compound	space group	method	result	experiment
chromium difluoride	P21/c	rVV10	volume 13.3 Å³ per atom	volume = 12.96 Å³/atom (diffraction)
cotunnite-type lead dibromide	-	LAK	formation energy -1.13 eV per atom	formation enthalpy = -66.2 kcal/mol (PbCl2 type, 298 K)
copper	-	r²SCAN	volume 11.4 Å³ per atom	volume = 11.81 Å³/atom (diffraction)
α-cadmium(II) sulfate	-	rev-vdW-DF2	calculated band gap 3.16 eV	-